PbGeO3(0001) surface (space group R-3), against: CdTe; r2SCAN+rVV10; semilocal ionization energy 5.03 eV; semilocal EA 1.71 eV
α-CdSO4; a hybrid's calculation of manganese's light (HSE06 ΔSCF on r2SCAN+U's structure, scaled to measurement); Mn²⁺ emission energy 2.27 eV
Ca3Pb2Bi2O12(0001) surface (space group R-3); HSE06, with the vacuum from r2SCAN+rVV10; ionisation energy calculated with HSE06 8.56 eV; HSE06 electron affinity 5.87 eV
TlCl (space group Cmcm); r2SCAN+rVV10; volume 29.4 Å³ per atom; vs measured: TlCl (Pm-3m): volume = 29.68 Å³/atom (diffraction)
Si: silicon with 3 O and 1 Si added, structure a5b53e; PBEsol; energy relative to the starting structure -0.54 eV
westerveldite (FeAs), (1 0 1) slab; RPBE; hydrogen adsorption energy calculated with the RPBE functional -0.22 eV; oxygen adsorption energy calculated with the RPBE functional 0.43 eV; ΔE_H* − ΔE_O* (RPBE) -0.65 eV
wurtzite ZnTe (space group P6_3mc); r2SCAN+D4; density 5.68 g/cm³; energy relative to competing phases 6 meV/atom; vs measured: ZnTe (zinc blende, F-43m): density = 5.54 g/cm³
Cr2BrCl4F (space group P1); r2SCAN+rVV10 (remark: the magnetic order is undecided); magnetic moment per atom 0.75 μB per atom
Hf3N4 (space group P2_1/m); r2SCAN meta-GGA; formation energy -1.80 eV atom⁻¹
Zr3Cu4Ge4 (space group Immm); r2SCAN meta-GGA; magnetic moment per atom 0.00 μB per atom
LaTeCl (space group P4/nmm); HSE06 hybrid DFT; computed E_gap 1.24 eV
GaSb system at a strain level of +1.2 percent; DFT (PBEsol); formation enthalpy from the binaries 0.0 meV/atom
α-PbO2-type GeO2; r2SCAN meta-GGA; magnetic moment per atom 0.00 μB per atom
ZrSiSb(0 0 1) surface (space group P4/nmm); r2SCAN meta-GGA; dissociative adsorption barrier of gas-phase H2 (r2SCAN) 0.93 eV; r2SCAN TS energy for H2 dissociation relative to the gas-phase molecule and clean surface 0.93 eV; final-state energy for H2 dissociation onto adjacent sites (r2SCAN) -0.09 eV
SrAlSi(10-11) surface (space group P-6m2); RPBE; RPBE energy barrier for dissociative chemisorption of NH3(g) 0.46 eV; RPBE activation energy for NH3* dissociation 1.02 eV; DFT-RPBE transition state energy for dissociative chemisorption of NH3 0.46 eV; adsorption energy of intact NH3 (RPBE) -0.56 eV; RPBE dissociative adsorption energy of NH3 (adjacent fragments) -0.39 eV
K3ScV2O8 (space group P-3m1); r2SCAN meta-GGA; self-trapped electron level depth 1.73 eV; self-trapping energy EST for electrons 0.60 eV